GGA-PBEsol run on MoTaW2 (No. 10), +1.5% biaxial strain parallel to (001) finished: volume = 16.3 Å³ per atom
SevenNet-l3i5 (machine-learned potential) run on AsGePZn (No. 24), -1% uniaxial strain parallel to [010] finished: volume = 21.9 Å³ per atom
PBE+D3(BJ) run on Ga3InS4 (No. 156) finished: volume = 22.5 Å³ per atom
SevenNet-0 (machine-learned potential) run on Pb3Sr (No. 221) finished: volume = 32.0 Å³ per atom; vs experiment: Pb3Sr (P4/mmm): volume 30.84 Å³/atom (diffraction)
PBE+D3 run on Al3P2As (P3m1) finished: volume = 21.4 Å³ per atom
GFN1-xTB (tight binding) run on S7SeW4 (No. 8) finished: volume = 17.3 Å³ per atom
PET-OMat-S (machine-learned potential) run on simple cubic Sn, 4 GPa finished: volume = 27.2 Å³ per atom; vs experiment: Sn (I41/amd) at ambient pressure: volume 27.06 Å³/atom (298 K, diffraction)
rigid-ion Morse (force field) run on O2Ti(B) (No. 12) (remark: doubtful: it relaxed to a cell whose proportions differ from the given one's by over 8%) finished: volume = 12.2 Å³ per atom; vs experiment: TiO2 (P42/mnm): volume 10.40 Å³/atom (diffraction)
GGA-PBEsol run on Si6C5Ge (R3) finished: volume = 11.9 Å³ per atom
DFT-LDA run on BrClInTl (No. 99), -1% uniaxial strain parallel to [001] finished: volume = 26.8 Å³ per atom
MACE-MPA-0 (machine-learned potential) run on Al3GdLi (No. 107) finished: volume = 19.4 Å³ per atom
PET-OMat-S (machine-learned potential) run on C5HfTa2V2 (No. 71), -1.6% biaxial strain parallel to (010) finished: volume = 10.4 Å³ per atom
Stillinger-Weber (force field) run on wurtzite HgSe finished: volume = 28.1 Å³ per atom; vs experiment: HgSe (F-43m): volume 28.15 Å³/atom (diffraction)
GGA-PBEsol run on CdHg3O6Zn2 (No. 156), 9 GPa finished: volume = 13.8 Å³ per atom
GFN1-xTB (tight binding) run on CoNi2PtSi4 (No. 6), +1% biaxial strain parallel to (001) (remark: doubtful: it relaxed to a cell whose proportions differ from the given one's by over 8%) finished: volume = 14.1 Å³ per atom
SevenNet-0 (machine-learned potential) run on Al4Mo2NiRh (No. 166), 12 GPa finished: volume = 13.3 Å³ per atom